Computed values

With PBE+D3(BJ), we obtain for a two-dimensional (2D) nanosheet of monoclinic In6TeSSe4 (space group #8) (number of layers: 2) a nearest-neighbor distance averaged over all atoms of 2.642 angstrom, a thickness between the outermost atoms of 14.04 angstrom and a mean spacing of neighbouring layers of 8.411 angstrom.

Calculations on B_C in GaTa2C MAX phase (substituted fraction x = 1/8) with WC yield a density of states N(E) averaged over approximately E_F ± 0.4 eV of 0.340 states/eV per atom.

Calculations on a two-dimensional (2D) nanosheet of monoclinic TaHfSe4 (space group #10) (number of layers: 2) with rev-vdW-DF2 yield a density of states N(E) averaged over approximately E_F ± 0.2 eV of 0.370 states/eV per atom.

With r2SCAN meta-GGA, we obtain for Ti5C2N3 (space group C2/m) a density of states N(E) averaged over approximately E_F ± 0.4 eV of 0.320 states/eV per atom.

Calculations on the (100) orthorhombic Ga2S2Se surface (space group #44) (3.7-Å-thick slab) with HSE06@PBE yield an E_vac − E_CBM of 3.30 eV.

With DFT (PBE), we obtain for orthorhombic NbAgK2S4 (space group #70) an E_form of -1.02 eV/atom.

With WC, we obtain for neutral V_Cd (site 4 of 4) in trigonal Hg2Cd4STe5 (space group #156) (36-atom simulation cell) a total spin moment per cell of 0.011 μB and a largest local magnetic moment (spin contribution) of 0.002 μB.

With PBE0@PBE, we obtain for a two-dimensional (2D) nanosheet of alpha-GeSe (number of layers: 3) an ionization potential (IP) of 5.16 eV. In experiments on GeSe (orthorhombic (GeS-type, Pnma)), the ionisation energy is 5.47 eV (photoemission).

Calculations on the (0001) alpha-Ga2O3 surface (9.1-Å-thick slab) with PBE0@PBE yield an E_vac − E_CBM of 3.54 eV. When Ga2O3 (C2/m) is measured, the electron affinity is 4 eV.

Calculations on the (100) face of matlockite (PbFCl) (10.0-Å-thick slab) with DFT (PBEsol) yield an E_vac − E_CBM of 2.86 eV.

With r2SCAN meta-GGA, we obtain for the (010) monoclinic Al4As3Sb surface (space group #8) (6.2-Å-thick slab) an ionization potential (IP) of 5.47 eV.

With DFT (PBE), we obtain for the (11-20) rhombohedral Zr2Hf2N3 surface (space group #160) (6.4-Å-thick slab) a work function φ of 3.38 eV.

With SCAN, we obtain for the (010) orthorhombic In2YN3 surface (space group #71) (9.6-Å-thick slab) an E_vac − E_CBM of 3.39 eV.

Calculations on monoclinic Ge3Sn4Si (space group #8) with DFT (PBEsol) yield an E_form of 0.05 eV/atom.

With DFT-LDA, we obtain for neutral Ga_Y in monoclinic GaIn2YN4 (space group #8) (32-atom supercell, elemental reference states) (remark: doubtful: it includes the strain energy of another functional's geometry) a formation enthalpy of 2.39 eV.

With LDA+U, we obtain for W_V in tetragonal VZrF6 (space group #139) (substituted fraction x = 1/4) a total spin moment per cell of 1 μB and a largest local magnetic moment (spin contribution) of 2.651 μB.